Computed values

We ran r2SCAN on rhombohedral Ta4ScC5 (R-3m) and found that its average volume per atom is 11.3 Å3/atom.
We ran r²SCAN+rVV10 on Hg2SnSiP4 (I-4) (remark: no self-trapped carrier was found) and found that its hole self-trapping energy is 0.00 eV.
When orthorhombic BiHoSe3 (Pnma) is calculated with r²SCAN+rVV10, the B_0 is 41 GPa.
When SrNi2Ga2 (Fddd) is calculated with r2SCAN, the crystallographic density D_x is 6.13 g/cc, the energy relative to the most stable decomposition products is 30 meV atom⁻¹, the cohesive energy is 3.77 eV per atom and the total density of states (TDOS) at E_F is 0.52 per eV per atom.
When AgCuCdSnSe4 (I-4) is calculated with the study of doping limits (r²SCAN, against HSE06's band edges), the lowest Fermi level attainable by p-type doping, referenced to the VBM is 0.26 eV and the n-type Fermi-level limit below E_C is -0.05 eV.
We ran r2SCAN on B3 zinc oxide and found that its donor level depth E_C − E_D (hydrogenic model) is 32.3 meV, its donor Bohr radius is 23.8 Å and its ε_static (point-charge screening) is 9.3.
When hcp Hf (P63/mmc) is calculated with r2SCAN (remark: −4.12 eV and −3.10 eV on other faces), the r²SCAN adsorption energy of N is -3.30 eV.
We ran PBEsol against the same mixture relaxed again on cubic TcPbO3 (Fd-3m) (compare: mixture) and found that its PBEsol energy relative to the mixture of competing phases is 44 meV atom⁻¹.
We ran HSE06 on tetragonal AlIn3P4 (I-42m) and found that its calculated lowest direct bandgap is 1.99 eV and its calculated SOC-corrected band gap is 1.95 eV. In the lab, AlIn3P4 (alloy, P63mc) shows a band gap of 2.05 eV (nanostructure, 300 K, cathodoluminescence).
When orthorhombic TaInBa4O8 (Cmmm) is calculated with the study of doping limits (r²SCAN, against HSE06's band edges), the n-type Fermi-level limit below E_C is 0.96 eV and the lowest Fermi level attainable by p-type doping, referenced to the VBM is 0.81 eV.
When a (211)-oriented surface of tetragonal Ca4As2S (I-42d) is calculated with r2SCAN, the γ_surf is 0.79 J m⁻².
When brucite Mg(OH)2 (P-3m1) is calculated with r2SCAN, the average volume per atom is 8.0 Å3/atom. In the lab, Mg(OH)2 (P-3m1) shows a volume of 8.15 Å³/atom (diffraction).